Calculated properties

[DFT (PBEsol)] Ti₅Ge₃ (P6₃/mcm, hexagonal): unit-cell edge length a = 7.499 Å, c-axis length = 5.150 Å [experimental value: a = 7.552, c = 5.234 Å (Mn5Si3 type (D8_8), X-ray diffraction)]
[DFT (PBEsol)] K₅Ba₂Sb₃ (I4/mmm, tetragonal): unit-cell edge length a = 5.808 Å, c-axis length = 25.43 Å, crystal density = 3.236 g/cm³, average nearest-neighbor distance = 3.576 Å, min. internuclear distance = 3.467 Å
[PBE+D3(BJ)] ZrSSe (C2/m, monoclinic), N replacing S (N_S), with 8.33% nitrogen: unit-cell edge length a = 13.28 Å, b-axis length = 3.668 Å, c-axis length = 6.369 Å, mean dopant-site bond length (CN = 3) = 2.054 Å, relative change in volume per atom = -1.317 %
[DFT (PBEsol)] ordered In₀.₆Ga₀.₄P₀.₄As₀.₆ (R3m, rhombohedral), Te replacing As (Te_As) (site 3 of 3), with 16.7% tellurium: unit-cell edge length a = 4.145 Å, c-axis length = 51.89 Å, mean dopant-site bond length (CN = 4) = 2.846 Å, relative change in volume per atom = 3.392 %
[DFT (PBE)] 21R-SiC (R3m, rhombohedral), N replacing C (N_C) (site 5 of 7), with 14.3% nitrogen: unit-cell edge length a = 3.093 Å, c-axis length = 52.59 Å, mean dopant-site bond length (CN = 4) = 1.884 Å, relative change in volume per atom = -1.081 %
[DFT (PBE)] CaCu5-type LaNi5 (P6/mmm), Y substituting for La, 25% Y: unit-cell edge length a = 4.970 Å, c-axis length = 3.979 Å, mean dopant-site bond length (CN = 18) = 3.057 Å, relative change in volume per atom = -1.285 %
[DFT (r2SCAN)] chalcopyrite AgAlTe₂, In replacing Al (In_Al), site fraction 1/10: unit-cell edge length a = 6.388 Å, c-axis length = 12.17 Å, mean dopant-site bond length (CN = 4) = 2.803 Å, relative change in volume per atom = 1.031 %
[DFT (PBE)] MnGaGe (P4/nmm, tetragonal), Ti replacing Mn (Ti_Mn), with 25% titanium: unit-cell edge length a = 3.963 Å, c-axis length = 6.073 Å, mean dopant-site bond length (CN = 12) = 2.706 Å, relative change in volume per atom = 4.334 %
[DFT (PBEsol)] MoN (P6₃/mmc, hexagonal): unit-cell edge length a = 2.830 Å, c-axis length = 11.29 Å
[DFT (r2SCAN)] Ti₃AlC (Pm-3m, cubic): unit-cell edge length a = 4.171 Å [experimental value: a = 4.15 Å (ordered fcc)]
[DFT (PBE)] Pd₂In₃ (P-3m1, trigonal), Sn replacing In (Sn_In) (11-fold site), site fraction 1/18: unit-cell edge length a = 4.626 Å, c-axis length = 5.605 Å, mean dopant-site bond length (CN = 11) = 3.069 Å, relative change in volume per atom = 0.399 %
[DFT (PBE)] NaMgAs (P4/nmm, tetragonal): unit-cell edge length a = 4.419 Å, c-axis length = 7.191 Å [experimental value: a = 4.417, c = 7.13 Å (diffraction)]
[DFT (PBE)] Al₂S₃ (R-3c, rhombohedral), I replacing S (I_S), site fraction 1/18: unit-cell edge length a = 6.140 Å, c-axis length = 16.86 Å, mean dopant-site bond length (CN = 4) = 2.873 Å, relative change in volume per atom = 4.293 %
[DFT (r2SCAN)] CsHg₂ (Fd-3m, cubic): unit-cell edge length a = 9.534 Å
[DFT (PBE)] Ba2ZrSnO6 (P4/mmm): unit-cell edge length a = 4.224 Å, c-axis length = 8.377 Å, crystal density = 6.452 g/cm³, average nearest-neighbor distance = 2.270 Å, mean interatomic distance between tin and its 6 nearest neighbouring atoms = 2.100 Å
[DFT (PBE)] w-InN, C replacing N (C_N), site fraction 1/18: unit-cell edge length a = 3.582 Å, c-axis length = 5.811 Å, mean dopant-site bond length (CN = 4) = 2.188 Å, relative change in volume per atom = 0.477 %